Calculated properties

LiBiMo2O8 (I-4) was studied in r²SCAN, where its distance between the nearest molybdenum and oxygen atoms equals 1.78 angstrom, its distance between the nearest lithium and oxygen atoms equals 2.42 angstrom and its distance between the nearest bismuth and oxygen atoms equals 2.43 angstrom.

Within r²SCAN, Ti3Ta3Ir2 (R32) is found to have an unscreened Drude ħω_p of 3.59 eV, a first (lowest) plasmon energy of 22.41 eV, a negative of the ratio of the real to the imaginary part of the permittivity at 633 nm of 0.07, a solar absorptance at zero transmittance of 36 %, a T_vis of a 10 nm film of 12 % and a bandwidth of hyperbolic dispersion of 0.00 eV.

Within r²SCAN, the 119Sn Mössbauer spectrum of La2Pt3SnSi4 (P-4m2) is found to have a δ(Sn) relative to CaSnO3 or SnO2 of 1.82 mm/s, a QS(Sn) of 1.42 mm/s, an electric field gradient (EFG) Vzz at tin nuclei of -17.2 ×10²¹ V/m² and a Sn quadrupolar asymmetry parameter ηQ of 0.00.

Within r²SCAN, Ca2AgSi2 (C2/m) is found to have a mean interband ε″ (800–2500 nm) of 9.6.

Within r²SCAN, BaMg3Pt (Pm-3m) is found to have a μ_0M_s of 0.030 T and a spin polarisation P(EF) of 49 %.

GeS (Pmma) was studied in r²SCAN+rVV10, where its V/N equals 26.3 Å^3/atom. Experiment gives GeS (Pnma) a volume of 20.48 Å³/atom (diffraction).

La4GeSe2S (Imma) was studied in r²SCAN+rVV10, where its product of resistivity and electron mean free path along the least favourable axis equals 23.7 ×10⁻¹⁶ Ω m².

ZrIrGe (Pnma) was studied in r²SCAN, where its magnitude of e²qQ/h at the Ge site equals 4.48 MHz and its highest-frequency Ge NQR line equals 0.713 MHz.

GdAg3Br6 (C2) was studied in r²SCAN+rVV10, where its calculated band gap Eg equals 2.15 eV.

Within r²SCAN, CaAl4Si2O11 (Cc) is found to have an electron DOS mass mde of 0.44 m0, an effective density of states in the conduction band at room temperature of 7.3e+18 cm⁻³, an energy separation between the two lowest conduction bands of 0.27 eV, a mh of 1.9 m0, a mh* (DOS) of 4.3 m0 and an effective density of states for holes at room temperature of 2.2e+20 cm⁻³.

Fe2Pt3Ag (P4/mmm) was studied in r²SCAN (remark: metallic, and in good metals electrons carry most of the heat), where its Pugh's ductility index (B/G) equals 3.12, its longitudinal wave speed cL equals 4.24 km s⁻¹, its transverse sound velocity equals 2.01 km s⁻¹, its mean acoustic wave velocity equals 2.26 km s⁻¹, its Debye temperature (ΘD) equals 275 K and its κL,min equals 0.77 W m⁻¹ K⁻¹.

Y5Zn2Se2 (Cmce) was studied in r²SCAN, where its mean Bader atomic volume of yttrium equals 18.1 Å3, its mean Bader atomic volume of zinc equals 30.8 Å3 and its mean Bader atomic volume of selenium equals 33.2 Å3.